With DFT-HSE06, we obtain for Tl2Ba2O5 in Pnma a calculated Eg of 1.25 eV.

Calculations on Ba2HfGeO6 in Fm-3m with DFT-HSE06 yield a calculated Eg of 5.83 eV.

Calculations on Al2B (aluminum boride) in P-3m1 with DFT-r2SCAN yield a calculated Eg of 0.00 eV.

With DFT-HSE06, we obtain for dolomite-type SrSn(BO3)2 in R-3 a calculated Eg of 5.79 eV.

With DFT-HSE06, we obtain for NaLaGeSe4 in Ama2 a calculated Eg of 2.21 eV.

With DFT-HSE06, we obtain for PdSiSe in Pca2_1 a calculated Eg of 0.40 eV.

With DD-RSH-CAM with spin-orbit coupling, we obtain for Cs2NaAsI6 in Fm-3m a calculated Eg of 2.90 eV.

Calculations on SrSnP2Se6 in P2_1 with DFT-HSE06 yield a calculated Eg of 2.66 eV.

Calculations on Li3MgPt2Ge2 (lithium magnesium platinum germanide) in P-4m2 with DFT-r2SCAN yield a calculated Eg of 0.00 eV.

With HSE06+D3, we obtain for HfS3 in P21/m a calculated Eg of 1.88 eV. Experimentally, it has an optical gap of 2.8 eV (ZrSe3 type, optical absorption).

Calculations on CsAlH5As3O12 in Cc with GW (G0W0 from r2SCAN) yield a calculated Eg of 7.26 eV.

With DFT-HSE06, we obtain for NbNS in P2_1/m a calculated Eg of 1.08 eV.

Calculations on RbCl5 in Cm with DFT-HSE06 yield a calculated Eg of 3.26 eV.

Calculations on Tc7CuSi13 (technetium copper silicide) in Cc with DFT-HSE06 yield a calculated Eg of 0.88 eV.

With DFT-HSE06, we obtain for Ca6SiN2Se in Cmmm a calculated Eg of 0.94 eV.

Calculations on Li4WO5 (lithium tungsten oxide) in P-1 with DFT-HSE06 yield a calculated Eg of 5.09 eV. Experiment gives it an optical gap of 4.12 eV (powder, absorption onset in UV-Vis diffuse reflectance).